Calculated properties

* Rh2InSn2 (No. 164): r2SCAN meta-GGA ρ 9.57 g/cm^3, E_coh 4.42 eV per atom, DOS at the Fermi level 0.24 per eV per atom
* LiNb2O4 (Pmma): r2SCAN meta-GGA (remark: the magnetic order is undecided) magnetic moment per atom 0.00 μB per atom
* lead iodide (No. 11): HSE06 hybrid DFT theoretical E_gap 2.89 eV; vs expt.: PbI2 (P-3m1): band gap = 2.6 eV (300 K)
* Pr2Pt8B (No. 187): r2SCAN+rVV10 ρ 16.13 g/cm^3, energy above the lowest-energy combination of other phases 19 meV atom⁻¹, DOS at the Fermi level 0.45 per eV per atom
* β-CsBiS2 (No. 14): G₀W₀@r2SCAN (with r2SCAN's spin-orbit coupling added) theoretical smallest direct gap from G0W0 with spin-orbit coupling 2.72 eV, theoretical difference between the direct and fundamental band gaps (G0W0+SOC) 0.17 eV
* titanium digermanide (No. 63): DFT (PBEsol) electrical resistivity of a square nanowire 8 nm wide at 300 K 39.2 micro-ohm cm
* lithium borohydride (No. 9): r2SCAN+rVV10 theoretical minimum direct energy gap 7.55 eV
* Li3NiCoO5 (C2/m): a learned potential, at 300 K with vibrations, on a structure that the potential relaxed and DFT didn't vibrationally corrected equilibrium volume at 300 K (machine learning interatomic potential) 8.02 Å³ per atom
* NaCl-type tin antimonide, wavelength: 633, thickness: 10: PBE, from the optical spectrum free-carrier plasma energy 8.67 eV
* MgMo2CH4 (No. 164): r2SCAN meta-GGA volume 8.2 Å³ per atom
* chalcopyrite copper gallium sulfide (No. 122): r2SCAN meta-GGA volume 18.6 Å³ per atom; vs expt.: volume = 18.72 Å³/atom (diffraction)
* ZnAlAsSe (No. 25): r2SCAN meta-GGA hole effective mass in the heaviest direction 6.41 mₑ, hole density-of-states effective mass 1.30 mₑ, VB1–VB2 splitting at the VBM 0.40 eV, minimum energy spacing between the highest and second-highest valence bands near the band edge 0.32 eV, averaged effective mass of the heavier carrier type (electron or hole) 0.40 mₑ